Crystal	Space group	Method	Result	measured
cerussite (PbCO₃)	#62	HSE	computed band gap 4.90 eV	band gap = 4.4 eV
Pd	-	GGA-PBEsol	volume 14.6 Å³/atom	volume = 14.71 Å³/atom (diffraction)